When Ca2TeH2 [I4/mmm] is calculated with HSE06 hybrid DFT, the calculated direct gap Eg,dir is 2.590 eV.
When YPdCdGe2 [I-4m2] is calculated with MACE-MPA-0 (machine-learned potential), the bulk modulus is 90 GPa.
We ran WC on Mg2CdTeSe2 [P21] and found that its hole effective mass mh* harmonically averaged over directions is 0.440 m_0 and its energy relative to the composition-weighted average of Mg2CdTe3 and Mg2CdSe3 in their Cmc21 forms is 9.780 meV atom⁻¹.
We ran SevenNet-l3i5 (machine-learned potential) on L12 Pt3Ag and found that its average volume per atom is 16.1 Å3/atom. Experiment gives it a volume of 14.83 Å³/atom (diffraction).
We ran DFT-LDA on ScIr3C [Pm-3m] and found that its average volume per atom is 13.4 Å3/atom.
We ran HSE06 hybrid DFT on MoO3 [Pbcm] and found that its ρ is 4.224 g/cm^3, its nearest-neighbor distance averaged over all atoms is 1.748 Å, its lattice constant a is 4.005 Å, its unit-cell parameter b is 7.761 Å, its c lattice constant is 7.281 Å and its mean bond length at the Mo site for 6-fold coordination is 1.949 Å. In experiments on MoO3 (orthorhombic, Pnma), the density is 4.692 g/cm³.
When RbAgZnS2 [C2/c] (in the RbNaZnS2 lattice) is calculated with HSE06 hybrid DFT, the calculated VBM–CBM gap is 2.06 eV. In experiments on unstrained RbAgZnS2 (alloy, I4/mmm), the band gap is 2.05 eV (UV-vis diffuse reflectance).
When Ca2TiPbO6 [Fm-3m] is calculated with rSCAN, the average volume per atom is 13.0 Å3/atom.
We ran r²SCAN+SOC on YScCu2Ga2 [P-3m1] and found that its density of electronic states g(E) within roughly 0.2 eV on either side of the Fermi level is 0.382 states/eV per atom.
We ran PBEsol0 on ordered In0.6Al0.4P0.4Sb0.6 [R3m] and found that its calculated direct gap Eg,dir is 1.005 eV.
When beta-cristobalite SiO2 [I-42d] (shear strain of +2.4% between the [110] and [001] directions) is calculated with HSE06 hybrid DFT, the calculated direct gap Eg,dir is 7.690 eV. Measurements on unstrained SiO2 (P42/mnm) find an optical gap of 8.75 eV (single crystal, 290 K, optical absorption threshold).
We ran r²SCAN+D3(BJ) on Al2Ge4O11 [P-1] (in the Al2Si4O11 lattice) (remark: without LO-TO splitting) and found that its highest phonon wavenumber at q = 0 (without LO–TO splitting) is 1114 cm-1.
We ran rVV10 on GeAs4STe6 [P-3m1] (remark: without LO-TO splitting) and found that its highest phonon wavenumber at q = 0 (without LO–TO splitting) is 211 cm-1.
We ran rev-vdW-DF2 on SrIn2I4 [C2/m] (ε_biax = -2.4% in the (010) plane, all other strains zero) and found that its calculated direct gap Eg,dir is 2.424 eV.
When InAl2As3 [Imm2] is calculated with PET-MAD-S 1.6 (machine-learned potential), the average volume per atom is 24.6 Å3/atom.
When Ga2O3 [Pbcn] (-1% biaxial strain in the (100) plane) is calculated with DFT (PBEsol) (remark: without LO-TO splitting), the highest phonon wavenumber at q = 0 (without LO–TO splitting) is 724 cm-1. Experimentally, unstrained Ga2O3 (monoclinic beta, C2/m) has a highest zone-centre phonon of 766.7 cm⁻¹ (single crystal, 300 K, Raman scattering).